Computed values

In the lab, Kr (solid, Fm-3m) shows an electron mass of 0.5 m_e (from Wannier series of methyl iodide impurity, impurity absorption spectra). Within MS1, krypton (Kr) (#225) is found to have an effective mass of electrons of 0.54 m0.

Measurements on unstrained Bi2O2Se (I4/mmm) find an electron mass of 0.13 m_e (in the basal plane, Shubnikov-de Haas oscillations). Within PBEsol, bismuth oxyselenide (Bi2O2Se) (#139) (-2.4% uniaxial deformation along [100]) is found to have an effective mass of electrons of 0.16 m0.

Within HSE06+D3(BJ), C6H2B2Cl2O4 (#2) (remark: doubtful) is found to have an effective mass of electrons of 2.43 m0.

rhombohedral lanthanum aluminate (applied [1-100]–[11-20] shear of +2.4%) was studied in HSE06, where its effective mass of electrons equals 0.54 m0.

In2Se5 (#9) (-2% uniaxial deformation along [100]) was studied in rev-vdW-DF2, where its effective mass of electrons equals 0.23 m0.

Within LDA, TaCl3Br (#12) is found to have an effective mass of electrons of 1.39 m0.

SrSnTi2O6 (R3) was studied in LDA+U (remark: doubtful), where its effective mass of electrons equals 3.40 m0.

WTiK2N4 (#82) was studied in MS-PBEl, where its effective mass of electrons equals 0.68 m0.

Within PBEsol+D3, ordered Sr0.5Ca0.5SnO3 (#123) is found to have an effective mass of electrons of 0.22 m0.

Within PBEsol, HgK2Cl4 (#12) is found to have an effective mass of electrons of 0.45 m0.

Within LDA (VWN), BiBa2PO6 (#225) is found to have an effective mass of electrons of 0.41 m0.

Within LDA, ordered Hf0.5Ti0.5O2 (#113) (biaxially strained by +0.5% in the (001) plane) (remark: doubtful) is found to have an effective mass of electrons of 3.29 m0.

Within PBEsol, CdAu2GeS4 (#31) is found to have an effective mass of electrons of 0.43 m0.

Within rev-vdW-DF2, Ge2ZrF8 (#12) (-0.5% uniaxial deformation along [010]) (remark: doubtful) is found to have an effective mass of electrons of 1.32 m0.

Within PBEsol, Mg6SeS2Te3 (#157) (ε_biax = +1% in the (0001) plane, all other strains zero) is found to have an effective mass of electrons of 0.22 m0.

Within PBEsol, GdOH (R-3m) (remark: doubtful) is found to have an effective mass of electrons of 3.99 m0.